PET-OMat-S (machine-learned potential) predicts that Na3ZnYSe4 in P-43m, #215 has an elastic stiffness coefficient c11 of 40.61 GPa, an elastic stiffness coefficient c12 of 28.06 GPa and an elastic stiffness coefficient c44 of 0.25 GPa.

MACE-MPA-0 (machine-learned potential) gives GdScO3 in P3m1, #156 an elastic stiffness coefficient c11 of 222.0 GPa, an elastic stiffness coefficient c12 of 142.7 GPa, an elastic stiffness coefficient c13 of 92.63 GPa, an elastic stiffness coefficient c33 of 161.9 GPa and an elastic stiffness coefficient c44 of 70.06 GPa.

PET-MAD-S 1.6 (machine-learned potential) gives TiRuCN in R3m an elastic stiffness coefficient c11 of 427.3 GPa, an elastic stiffness coefficient c12 of 172.7 GPa, an elastic stiffness coefficient c13 of 97.73 GPa, an elastic stiffness coefficient c33 of 285.9 GPa and an elastic stiffness coefficient c44 of -2.89 GPa.

DFT-PBEsol gives YIr in Pm-3m, #221 (using the LuIr cell parameters) (remark: doubtful: differences from other cells or methods may come from unequal k-meshes, smearings or other settings) an elastic stiffness coefficient c11 of 144.4 GPa and an elastic stiffness coefficient c12 of 208.1 GPa.

MACE-MPA-0 (machine-learned potential) gives Cd2AsCl in R-3m, #166 an elastic stiffness coefficient c11 of 52.37 GPa, an elastic stiffness coefficient c12 of 40.14 GPa, an elastic stiffness coefficient c13 of 26.64 GPa, an elastic stiffness coefficient c33 of 65.98 GPa and an elastic stiffness coefficient c44 of -0.28 GPa.

DFT (LDA) predicts that ZnSiN2 in P-6m2, #187 (remark: doubtful: the cell is unstable against strain in DFT) has an elastic stiffness coefficient c11 of 347.1 GPa, an elastic stiffness coefficient c12 of 373.5 GPa, an elastic stiffness coefficient c13 of 3.69 GPa, an elastic stiffness coefficient c33 of 157.9 GPa and an elastic stiffness coefficient c44 of 9.57 GPa.

DFT-PBEsol predicts that Nb in Fm-3m, #225 (remark: doubtful: the cell is unstable against strain in DFT) has an elastic stiffness coefficient c11 of -24.91 GPa, an elastic stiffness coefficient c12 of 276.6 GPa and an elastic stiffness coefficient c44 of -61.70 GPa.

MACE-MPA-0 (machine-learned potential) gives Ti2PdZn in P4/mmm an elastic stiffness coefficient c11 of 123.4 GPa, an elastic stiffness coefficient c12 of 132.6 GPa, an elastic stiffness coefficient c13 of 109.3 GPa, an elastic stiffness coefficient c33 of 159.2 GPa and an elastic stiffness coefficient c44 of 60.11 GPa.

PET-MAD-S 1.6 (machine-learned potential) predicts that GaCu2 in I4/mmm has an elastic stiffness coefficient c11 of 120.4 GPa, an elastic stiffness coefficient c12 of 123.0 GPa, an elastic stiffness coefficient c13 of 108.3 GPa, an elastic stiffness coefficient c33 of 164.1 GPa and an elastic stiffness coefficient c44 of 84.04 GPa.

DFT-PBE predicts that LaAlO3 in P3m1, #156 (remark: doubtful: the cell is unstable against strain in DFT) has an elastic stiffness coefficient c11 of 152.2 GPa, an elastic stiffness coefficient c12 of 116.0 GPa, an elastic stiffness coefficient c13 of 48.49 GPa, an elastic stiffness coefficient c33 of 56.61 GPa and an elastic stiffness coefficient c44 of 28.98 GPa.

PET-MAD-S 1.6 (machine-learned potential) gives SrMgCl4 in R-3m, #166 an elastic stiffness coefficient c11 of 40.26 GPa, an elastic stiffness coefficient c12 of 43.63 GPa, an elastic stiffness coefficient c13 of 37.55 GPa, an elastic stiffness coefficient c33 of 54.26 GPa and an elastic stiffness coefficient c44 of 25.21 GPa.

MACE-MPA-0 (machine-learned potential) predicts that LaAgOTe in P3m1, #156 has an elastic stiffness coefficient c11 of 66.97 GPa, an elastic stiffness coefficient c12 of 65.33 GPa, an elastic stiffness coefficient c13 of 30.13 GPa, an elastic stiffness coefficient c33 of 91.07 GPa and an elastic stiffness coefficient c44 of -28.70 GPa.

DFT (LDA) gives PbTiO3 in R3m (remark: doubtful: the cell is unstable against strain in DFT) an elastic stiffness coefficient c11 of 287.1 GPa, an elastic stiffness coefficient c12 of 114.4 GPa, an elastic stiffness coefficient c13 of 78.88 GPa, an elastic stiffness coefficient c33 of 232.3 GPa and an elastic stiffness coefficient c44 of -42.25 GPa.

PET-OMAD-S (machine-learned potential) predicts that InGaSb2N4 in P3m1, #156 has an elastic stiffness coefficient c11 of 93.58 GPa, an elastic stiffness coefficient c12 of 76.63 GPa, an elastic stiffness coefficient c13 of 21.93 GPa, an elastic stiffness coefficient c33 of 59.30 GPa and an elastic stiffness coefficient c44 of -26.88 GPa.

SevenNet-l3i5 (machine-learned potential) gives SrZn2CO in P3m1 an elastic stiffness coefficient c11 of -488.6 GPa, an elastic stiffness coefficient c12 of 731.6 GPa, an elastic stiffness coefficient c13 of 42.03 GPa, an elastic stiffness coefficient c33 of 153.9 GPa and an elastic stiffness coefficient c44 of -969.1 GPa.

GFN1-xTB (tight binding) gives Ru7Co in Im-3m, #229 an elastic stiffness coefficient c11 of -40.78 GPa, an elastic stiffness coefficient c12 of 294.1 GPa and an elastic stiffness coefficient c44 of 41.03 GPa.

MACE-MPA-0 (machine-learned potential) predicts that Ag5AsBr2 in R-3m has an elastic stiffness coefficient c11 of 43.42 GPa, an elastic stiffness coefficient c12 of 40.75 GPa, an elastic stiffness coefficient c13 of 30.32 GPa, an elastic stiffness coefficient c33 of 46.30 GPa and an elastic stiffness coefficient c44 of 7.62 GPa.

DFT-PBEsol predicts that ZnSe2 in Pa-3, #205 (using the CdSe2 cell parameters) (remark: doubtful: a control may not isolate what it is meant to, or may not be quite as described) has an elastic stiffness coefficient c11 of 14.25 GPa, an elastic stiffness coefficient c12 of 30.67 GPa and an elastic stiffness coefficient c44 of 28.87 GPa.

PET-OMat-S (machine-learned potential) predicts that ZrNbF6 in Fm-3m, #225 has an elastic stiffness coefficient c11 of 190.7 GPa, an elastic stiffness coefficient c12 of 14.38 GPa and an elastic stiffness coefficient c44 of 0.27 GPa.

SevenNet-0 (machine-learned potential) gives Cu2MgSiO4 in P-3m1, #164 an elastic stiffness coefficient c11 of 171.3 GPa, an elastic stiffness coefficient c12 of 63.40 GPa, an elastic stiffness coefficient c13 of 97.21 GPa, an elastic stiffness coefficient c33 of 370.3 GPa and an elastic stiffness coefficient c44 of -31.85 GPa.

Experiment gives Co (Fm-3m) a C11 of 225 GPa (298 K) and a C12 of 160 GPa (298 K). DFT-PBEsol gives beta-Co (remark: doubtful) an elastic stiffness coefficient c11 of 333.8 GPa and an elastic stiffness coefficient c12 of 196.6 GPa.

MACE-MPA-0 (machine-learned potential) predicts that Li2HgSi2O6 in R-3 has an elastic stiffness coefficient c11 of 103.8 GPa, an elastic stiffness coefficient c12 of 62.09 GPa, an elastic stiffness coefficient c13 of 3.69 GPa, an elastic stiffness coefficient c33 of 24.63 GPa and an elastic stiffness coefficient c44 of -3.73 GPa.

PET-OMat-S (machine-learned potential) gives TiCoAl in P3m1, #156 an elastic stiffness coefficient c11 of 164.0 GPa, an elastic stiffness coefficient c12 of 49.09 GPa, an elastic stiffness coefficient c13 of 86.30 GPa, an elastic stiffness coefficient c33 of 224.2 GPa and an elastic stiffness coefficient c44 of 33.23 GPa.

SevenNet-0 (machine-learned potential) predicts that NbZr2SiO8 in I-4, #82 has an elastic stiffness coefficient c11 of 189.4 GPa, an elastic stiffness coefficient c12 of 273.5 GPa, an elastic stiffness coefficient c13 of 118.8 GPa, an elastic stiffness coefficient c33 of 263.4 GPa and an elastic stiffness coefficient c44 of 3.13 GPa.

PET-MAD-S 1.6 (machine-learned potential) gives HfSiGe2 in R3m, #160 an elastic stiffness coefficient c11 of 80.33 GPa, an elastic stiffness coefficient c12 of 39.22 GPa, an elastic stiffness coefficient c13 of 56.76 GPa, an elastic stiffness coefficient c33 of 137.3 GPa and an elastic stiffness coefficient c44 of -22.28 GPa.

SevenNet-l3i5 (machine-learned potential) gives Au2BC2 in I4/mmm, #139 an elastic stiffness coefficient c11 of 183.6 GPa, an elastic stiffness coefficient c12 of 152.4 GPa, an elastic stiffness coefficient c13 of 29.41 GPa, an elastic stiffness coefficient c33 of 40.59 GPa and an elastic stiffness coefficient c44 of -11.23 GPa.

CHGNet 0.3.0 (machine-learned potential) predicts that InTaO3 in R32, #155 has an elastic stiffness coefficient c11 of 121.6 GPa, an elastic stiffness coefficient c12 of 95.68 GPa, an elastic stiffness coefficient c13 of 81.18 GPa, an elastic stiffness coefficient c33 of 161.2 GPa and an elastic stiffness coefficient c44 of 26.06 GPa.

MACE-MPA-0 (machine-learned potential) predicts that PdRuGe in P6_3/mmc, #194 has an elastic stiffness coefficient c11 of 271.7 GPa, an elastic stiffness coefficient c12 of 283.1 GPa, an elastic stiffness coefficient c13 of 177.2 GPa, an elastic stiffness coefficient c33 of 367.3 GPa and an elastic stiffness coefficient c44 of 51.01 GPa.

DFT-PBE predicts that Ni2VSb in Fm-3m (remark: doubtful: the cell is unstable against strain in DFT) has an elastic stiffness coefficient c11 of 136.9 GPa, an elastic stiffness coefficient c12 of 165.0 GPa and an elastic stiffness coefficient c44 of 61.48 GPa.

DFT-PBEsol predicts that ilmenite AgSbO3 in R-3, #148 (remark: doubtful: the cell is unstable against strain in DFT) has an elastic stiffness coefficient c11 of 201.7 GPa, an elastic stiffness coefficient c12 of 115.2 GPa, an elastic stiffness coefficient c13 of 72.94 GPa, an elastic stiffness coefficient c33 of 104.9 GPa and an elastic stiffness coefficient c44 of -9.65 GPa.

DFT-PBE predicts that HfO2 in P42/nmc has an elastic stiffness coefficient c11 of 351.1 GPa, an elastic stiffness coefficient c12 of 231.1 GPa, an elastic stiffness coefficient c13 of 58.17 GPa, an elastic stiffness coefficient c33 of 280.8 GPa and an elastic stiffness coefficient c44 of -8.60 GPa.

PET-OMat-S (machine-learned potential) gives RuNiSi in F-43m an elastic stiffness coefficient c11 of 194.1 GPa, an elastic stiffness coefficient c12 of 181.7 GPa and an elastic stiffness coefficient c44 of -3.76 GPa.